Simulation summary

crystal & space group & method & optical index n & birefringence δ & observed \\
\hline
CuNaO & I4/mmm, No. 139 & r2SCAN, of the electrons alone, at long wavelengths & 2.085 & 0.217 & - \\
NaSbO3 & Fd-3m & r2SCAN, of the electrons alone, at long wavelengths & 1.786 & 0.000 & NaSbO3 (R-3): refractive index 1.75 (powder, commercial grade, about 95% pure), size of the birefringence 0.21 (at 589 nm, optically negative, rotary compensator) \\
BiOSbSr$_4$ & I4mm, No. 107 & r2SCAN, of the electrons alone, at long wavelengths & 2.753 & 0.083 & - \\
glaserite-type Cr$_2$K$_3$NaO$_8$ & - & r2SCAN, of the electrons alone, at long wavelengths & 1.647 & 0.014 & refractive index 1.736 (at 589 nm, greatest principal value) \\
LiAgTe & P4/nmm & r2SCAN, of the electrons alone, at long wavelengths & 2.940 & 0.038 & - \\
Ga$_3$NbO$_{14}$Ra$_3$Si$_2$ & P1, No. 1 & r2SCAN, of the electrons alone, at long wavelengths & 1.848 & 0.052 & - \\
TiO2 & Pnma & r2SCAN, of the electrons alone, at long wavelengths & 2.585 & 0.169 & TiO2 (anatase, I41/amd): refractive index 2.6 (at 589 nm, single value); TiO2 (phase not stated): size of the birefringence 0.287 (single crystal) \\
AlCu$_2$O$_4$Rh & C2/m, No. 12 & r2SCAN, of the electrons alone & 2.660 & 0.271 & - \\
KYS2 & R-3m & r2SCAN, of the electrons alone, at long wavelengths & 2.102 & 0.244 & - \\
IO$_5$Pa & P2$_1$2$_1$2$_1$, No. 19 & r2SCAN, of the electrons alone, at long wavelengths & 2.316 & 0.213 & - \\
AsF$_6$Rb & R$\bar{3}$, No. 148 & r2SCAN, of the electrons alone, at long wavelengths & 1.405 & 0.011 & - \\
Na$_2$O$_{11}$Ti$_5$ & C2/m, No. 12 & r2SCAN, of the electrons alone, at long wavelengths & 2.205 & 0.239 & - \\
CaNa$_2$GeO$_4$ & P2$_1$3 & r2SCAN, of the electrons alone, at long wavelengths & 1.682 & 0.000 & - \\
In$_2$P$_4$Sr$_3$ & Pnnm, No. 58 & r2SCAN, of the electrons alone, at long wavelengths & 2.900 & 0.187 & - \\
As$_2$Au$_2$K$_3$Na & P2$_1$/m, No. 11 & r2SCAN, of the electrons alone, at long wavelengths & 2.737 & 0.971 & - \\
ClLi$_4$N & R$\bar{3}$m, No. 166 & r2SCAN, of the electrons alone & 1.918 & 0.010 & - \\